Formula	Space group	Case	Functional	Remark	Result	observed
AgTlSe2	I-42d	on the lattice of AgInSe2	HISS	-	theoretical band gap 0.31 eV	unstrained AgTlSe2 (phase not stated): band gap = 0.72 eV
Ti3Se2	I4/mmm	-	rVV10	-	density of states within about 0.4 eV of the Fermi level 0.664 states/eV per atom; highest zone-centre vibration of the computed cell 312.5 cm⁻¹	-
ZrTiMo2S8	Cm	-	HSE06+D3(BJ)	-	volume 17.8 Å³ per atom	-
K2CaI2Br2	Cm	-	r²SCAN+D4	doubtful	mean electron effective mass 0.78 electron masses	-
tetragonal CaWO4	-	+2% strain along the [001] axis, no transverse cell relaxation	r2SCAN	without LO-TO splitting	highest zone-center phonon frequency 922 cm⁻¹	unstrained CaWO4 (I41/a): highest zone-centre phonon = 910 cm⁻¹ (spontaneous Raman)
InGa5Sb6	P3m1	-	HSE06	-	theoretical band gap 0.40 eV	-
Pd4CuAl3	P4/mmm	-	PBEsol	-	formation energy -0.75 eV per atom	-
Tl3InP2Sb2	C2	in the Tl3InP2Bi2 lattice	r2SCAN	-	mean distance to the nearest neighbour 2.705 Å; mean distance from the Sb site to its 4 nearest neighbours 2.909 Å	-
YPdAg4	F-43m	-	MACE-MPA-0 (machine-learned potential)	-	bulk modulus 93 GPa	-
Cu2AlTlSe4	I-4	-	r2SCAN	-	lowest optical phonon at the zone centre (negative if imaginary) 54.41 cm⁻¹; mean lattice thermal conductivity at 300 K 3.382 W/(m K); lattice thermal conductivity across the c axis at 300 K 3.479 W/(m K); lattice thermal conductivity along the c axis at 300 K 3.189 W/(m K); mean lattice thermal conductivity at 300 K with a single isotope of each element 3.398 W/(m K)	-
Cd3HgTe4	R3m	under uniaxial strain of +2.25% in the [1-100] direction	evGW0@r²SCAN	-	theoretical smallest direct gap 0.889 eV	Cd0.75Hg0.25Te (alloy, F-43m): optical gap = 1.03 eV (film, electrodeposited, annealed at 300 C, optical absorption)
Ag2HgBr2I2	P1	under biaxial strain of +1.5% in the (010) plane	GFN1-xTB (tight binding)	-	energy relative to the unstrained cell 0.868 meV/atom; mean in-plane stress, positive in tension 0.260 GPa	-
CdLuAlSe3Te	P1	-	MACE-MPA-0 (machine-learned potential)	-	shear modulus (Hill average) 11.47 GPa; Young's modulus (Hill average) 29.72 GPa; Poisson's ratio (Hill average) 0.296; longitudinal speed of sound in a polycrystal 2.780 km/s; transverse speed of sound in a polycrystal 1.497 km/s; elastic Debye temperature 157.6 K	-
Y4AgCd	P4/mmm	in the Y4AgIn lattice	HSE06	-	density of states within about 0.2 eV of the Fermi level 1.174 states/eV per atom	-
Al4CO4	Cmc21	under uniaxial strain of +1% in the [010] direction	r2SCAN	-	theoretical smallest direct gap 4.470 eV	-
VCrIr3Mn3	P-6m2	-	MACE-MPA-0 (machine-learned potential)	-	elastic constant C44 84.62 GPa; Poisson's ratio (Hill average) 0.260; longitudinal speed of sound in a polycrystal 4.908 km/s; transverse speed of sound in a polycrystal 2.793 km/s; elastic Debye temperature 394.2 K	-
LiZnPO4	I-4	under uniaxial strain of +0.5% in the [100] direction	PBEsol	-	theoretical band gap 4.21 eV	-
PbFCl-type LaSeF	P4/nmm	-	LDA	doubtful	static dielectric constant 16.9	-
AuGa	P63/mmc	-	r2SCAN	without LO-TO splitting	highest zone-center phonon frequency 156 cm⁻¹	-
CuAl	Pm-3m	+2.4% biaxial strain in the (001) plane, other dimensions held	r2SCAN	-	mean distance to the nearest neighbour 2.602 Å; shortest distance from Cu to its first shell of neighbours 2.602 Å; longest distance from Cu to its first shell of neighbours 2.602 Å	-
CaScTaPt2	I-4m2	-	HISS	-	theoretical band gap 0.00 eV	-
Hf2SnTe3H6	Cm	-	r2SCAN	-	lowest optical phonon at the zone centre (negative if imaginary) 19.49 cm⁻¹	-
Pd5Au2Cu	I4/mmm	-	PBEsol	-	shear modulus (Hill average) 55.97 GPa; Young's modulus (Hill average) 153.1 GPa; elastic constant C11 291.9 GPa; elastic constant C12 117.8 GPa; elastic constant C13 169.0 GPa; elastic constant C33 239.4 GPa	-
InAl2P3	Imm2	-1.2% biaxial strain in the (001) plane	SevenNet-0 (machine-learned potential)	-	volume 22.2 Å³ per atom	-